Computed values

| Formula | Space group | System | Theory | Remark | Result | observed |
|---|---|---|---|---|---|---|
| S2OCl6 | P1 | - | r²SCAN+D4 | - | signed distance to the hull of all other phases (positive above) 43 meV per atom | - |
| AcAu2 | I41/amd | - | r²SCAN | - | calculated density 12.71 g/cm³; signed distance to the hull of all other phases (positive above) 36 meV per atom; cohesive energy E_c 4.34 eV/atom; electronic DOS g(E_F) 0.51 per eV per atom | - |
| NiInGaS4 | P3m1 | - | r²SCAN | the magnetic order is undecided | site magnetic moment (max.) 1.44 Bohr magnetons; saturation magnetisation μ_0M_s 0.00 T; magnetic energy difference ΔE = E_other − E_FM (lowest-energy other order) -1 meV per magnetic atom | - |
| Cu2Sb2Si2O11 | C2/m | - | r²SCAN+D4 | - | volume 14.9 Å^3/atom | - |
| Sr2Ru2GeN | Immm | - | r²SCAN | - | volume 21.0 Å^3/atom | - |
| Zr2BeN | Cmcm | - | r²SCAN | - | calculated density 6.10 g/cm³; cohesive energy E_c 6.02 eV/atom; electronic DOS g(E_F) 0.364 per eV per atom | - |
| NaRhGeO4 | P-6 | - | r²SCAN | - | calculated density 6.16 g/cm³; signed distance to the hull of all other phases (positive above) 27 meV per atom; cohesive energy E_c 4.66 eV/atom | - |
| potassium hexafluorotantalate(V) | P42/mcm | - | HSE06 | - | calculated band-gap energy 8.63 eV | - |
| Cl2·H2O | P21 | - | r²SCAN+D4 | - | calculated density 1.77 g/cm³; signed distance to the hull of all other phases (positive above) 32 meV per atom | - |
| Tl2Cd3(CN2)4 | C2/m | - | r²SCAN+rVV10 | - | formation energy -0.01 eV/atom | - |
| Na2RuSbO6 | R-3 | - | r²SCAN | - | formation energy -1.61 eV/atom | - |
| Lu2FeS4 | Fd-3m | - | r²SCAN | - | magnetic moment per atom 0.00 μ_B/atom | - |
| La2In3Sn3 | Pmmm | - | PBE | - | formation energy -0.55 eV/atom | - |
| CsCrF3 | P3121 | - | r²SCAN+U | - | exchange splitting of the conduction band minimum 1.65 eV | - |
| CsMnSbSe3 | Cmc21 | - | HSE06 | - | calculated E_g (direct) 1.27 eV | - |
| caesium iodide | P63/mmc | - | HSE06 | - | formation energy -1.68 eV/atom | CsI (Pm-3m): formation enthalpy = -351 kJ/mol (298 K, thermochemical tables) |
| SbICl2 | Pnma | - | r²SCAN+rVV10 | - | lattice energy U_L 83.3 kJ/mol | - |
| TiAl2 | Cmmm | - | r²SCAN | - | calculated band-gap energy 0.00 eV | - |
| HfOsAs | P-62m | compare: mixture | LDA | - | volume V calculated within the local density approximation (LDA) 15.71 Å^3/atom; LDA formation energy -0.609 eV/atom | - |
| ScCo4Pd | P-6m2 | - | r²SCAN | - | volume 13.9 Å^3/atom | - |
| Sr2ThSe4 | Cmmm | - | HSEsol | - | formation energy -2.13 eV/atom | - |
| Li2CdGeSe4 | P-42m | - | HSEsol | - | volume 24.1 Å^3/atom | - |
| VMn2Si6 | C222 | - | r²SCAN | - | calculated density 5.17 g/cm³; cohesive energy E_c 4.60 eV/atom; electronic DOS g(E_F) 0.10 per eV per atom | - |
| CsFeVO4 | C2 | - | r²SCAN+U | - | calculated band-gap energy 1.56 eV | - |